First-principles data

We ran r2SCAN on the (11-20) surface of InAl2BP4 (P3m1) (3.8 Å film) and found that its theoretical bandgap is 1.56 eV.
We ran HSE06@PBE on a sheet of WMoSe4 (Pmmn) (1 layer) and found that its theoretical bandgap is 2.04 eV. Experiment gives Mo0.5W0.5Se2 (monolayer, P63/mmc) an optical gap of 1.57 eV (monolayer, 300 K, photoluminescence).
We ran HSE06@PBE on WMoSe3S (P3m1) and found that its theoretical bandgap is 1.15 eV.
When the (0001) surface of ScAu3 (P63/mmc) (7.2 Å film) is calculated with PBEsol, the theoretical bandgap is 0.00 eV.
We ran PBE on MnP-type chromium phosphide and found that its theoretical bandgap is 0.00 eV.
When rock-salt boron nitride is calculated with PBE, the theoretical bandgap is 1.12 eV. As measured, BN (hexagonal, P63/mmc) has a band gap of 6.4 eV (approximate).
When the (100) surface of In2AlAs3 (I-4m2) (8.4 Å film) is calculated with PBE, the theoretical bandgap is 1.03 eV.
We ran r2SCAN on the (10-11) surface of NiFe (R-3m) (6.4 Å film) and found that its theoretical bandgap is 0.00 eV.
When the (110) surface of Fe3NiB2 (Fmm2) (7.2 Å film) is calculated with PBE, the theoretical bandgap is 0.00 eV.
We ran SCAN on a sheet of In3Se2S and found that its theoretical bandgap is 1.91 eV.
When a sheet of MoSSe (Cm) (4 layers) is calculated with PBE+D3(BJ), the theoretical bandgap is 0.85 eV. In experiments on MoSSe (Janus 1H monolayer, P3m1), the optical gap is 1.75 eV (monolayer, 77 K, photoluminescence).
When TiPdPt2Si3Ge (Pm) is calculated with PBEsol, the theoretical bandgap is 0.00 eV.
When HfZrCl8 (P2) is calculated with HSE03, the theoretical bandgap is 4.63 eV.
When Tl2VCS (P-6m2) is calculated with HSE06, the theoretical bandgap is 0.00 eV.
When CuP2 (copper diphosphide) (P21/c) is calculated with PW91, the theoretical bandgap is 0.85 eV. Measurements on it find a band gap of 1.55 eV (optical absorption edge at room temperature).
We ran PBEsol on the (11-20) surface of In3PAsSb (P3m1) (8.7 Å film) and found that its theoretical bandgap is 0.89 eV.